Calculated properties

[an independent-particle absorption spectrum (r2SCAN, shifted to G0W0's gap)] antifluorite K2O, gap: G0W0, wavelength: 589, thickness: 500: theoretical blueshift of the optical absorption onset from the electronic band gap = 0.46 eV, refractive index at 589 nm = 1.71, birefringence Δn at 589 nm = 0.000
[DFT-r2SCAN] hexagonal HLi in #187: V/N = 8 Å^3/atom [measured: HLi (Fm-3m): volume 8.16 Å³/atom (diffraction)]
[PBEsol, at 300 K with vibrations] tetragonal GaNdSb2 in #122: mean atomic volume at room temperature from the PBEsol functional with lattice vibrations = 26.11 Å^3/atom
[AMSET in r2SCAN with spin-orbit coupling] cubic AgLiS in #216, temperature: 300, carriers: holes, doping: 19: hole mobility at room temperature (AMSET) = 17 cm²/(V s), AMSET thermopower at room temperature for 10¹⁹ cm⁻³ hole doping = 323 μV/K, (S²σ)_max for hole doping (AMSET, T = 300 K) = 30.9 μW/(cm K²)
[DD-r2SCANH] Na2SiS3 in Cmc21: DD-r²SCANH Eg(min. direct) − Eg(fundamental) = 0.16 eV
[DFT-r2SCAN] CsRu2P2 in I4/mmm: phonon-limited resistivity at room temperature along the most conductive direction (r2SCAN) = 15.60 μΩ·cm
[DFT-r2SCAN] hexagonal ErGaMg in #189 (remark: 4f moments left out): net magnetization = 0.0 Bohr magnetons per atom
[a calculation of effective masses (r2SCAN on HSE06's structure, without spin-orbit coupling)] monoclinic AgS2Sb in #15: ⟨mh*⟩ = 1.53 m₀, electron effective mass for density of states calculations = 1.23 m₀, m*e along the lightest axis = 0.52 m₀, maximum directional electron effective mass = 2.60 m₀, energy separation to the next conduction band at the CBM = 0.44 eV, hole density-of-states effective mass = 2.89 m₀
[DFT-r2SCAN] orthorhombic Au2O3 in #43: electronic contribution to the dielectric constant from r2SCAN = 7.95
[DFT-r2SCAN] monoclinic CaO4Zn3 in #6: theoretical min. direct gap = 1.78 eV
[DFT-PBEsol] hexagonal B2LuRh3 in #191: E_form = -0.7 eV/atom
[r2SCAN with independent particles and HSE06's gap, at long wavelengths] rhombohedral KLuO2 in #166, gap: HSE06, wavelength: 589, thickness: 500: long-wavelength refractive index (IPA) = 1.83, IPA birefringence Δn(0) in the static limit = 0.065
[DFT-r2SCAN] fluorite-type LuH2 in Fm-3m: net magnetization = 0.0 Bohr magnetons per atom
[DFT-r2SCAN] rhombohedral Pd4Th3 in #148: V/N = 23 Å^3/atom
[r2SCAN+rVV10] trigonal AsHgO3 in #162: E_form = -1.1 eV/atom
[DFT-r2SCAN] orthorhombic Al3CaMgNi in #63: E_form = -0.4 eV/atom
[r2SCAN+rVV10] orthorhombic BaPt in #63: photon-energy span of the hyperbolic band = 0.00 eV, chroma √(a*² + b*²) = 1, lightness L* = 72, CIE a* = -1, yellowness (b*) = 0.00, flat-surface solar absorptance = 55 %
[a learned potential, Reuss's bound at 300 K, on a structure that the potential relaxed and DFT didn't] cubic Ba5Ge6Pd6 in #229: KR (300 K, MLIP) = 65.4 GPa
[r2SCAN+rVV10] cubic PoTl in #225: V/N = 34 Å^3/atom
[anisotropic Eliashberg theory in PBEsol] cubic Pt2Sr in #227: anisotropic Eliashberg Tc = 1.0 K [measured: superconducting temperature 0.7 K (C15)]
[DFT-HSE06] rhombohedral CaF6Ge in #148: theoretical min. direct gap = 9.03 eV
[isotropic Eliashberg theory in r2SCAN] tetragonal PbSeTh in #129: superconducting critical temperature Tc (isotropic Migdal–Eliashberg, r2SCAN) = 0.0 K
[r2SCAN+rVV10] orthorhombic AlIn2NaTe4 in #23: V/N = 30 Å^3/atom
[DFT-r2SCAN] tetragonal La2MoO6 in #121: theoretical band gap = 4.0 eV [measured: band gap 3.65 eV (powder, absorption edge from reflection spectrum)]
[DFT-r2SCAN] Ni2B in Fm-3m: intrinsic resistivity at 300 K = 6 μΩ·cm [measured: Ni2B (I4/mcm): resistivity 14 μΩ cm (298 K)]
[DFT-r2SCAN] wurtzite BP in P63mc: E_form = -0.5 eV/atom [measured: BP (cubic, F-43m): formation enthalpy -29 kcal/mol (295 K, from violet phosphorus)]
[r2SCAN+rVV10] orthorhombic In2P4Sr3 in #58: E_form = -1.0 eV/atom
[the Bethe-Salpeter equation (on r2SCAN's bands)] AlPS4 in P-42c: total oscillator strength of the lowest bright exciton = 0.51 per nm³, ΔEST = 323.4 meV, Bethe-Salpeter binding energy Eb of the first singlet exciton = 1.202 eV, energy offset ΔE of the lowest optically bright exciton from the lowest singlet state = 629 meV
[r2SCAN+rVV10] hexagonal RbSbZn in #194: ρ = 4.59 g/cm3, formation energy with respect to competing phases = -98 meV atom⁻¹, cohesion energy = 2.26 eV/atom
[r2SCAN, of the electrons alone, at long wavelengths] orthorhombic F4MgSr in #36: refr. index = 1.448, double refraction = 0.024
[DFT-r2SCAN] tetragonal N2ScTi in #141: V/N = 10 Å^3/atom
[DFT-r2SCAN] hexagonal O25Sr10V6 in #174: net magnetization = 0.0 Bohr magnetons per atom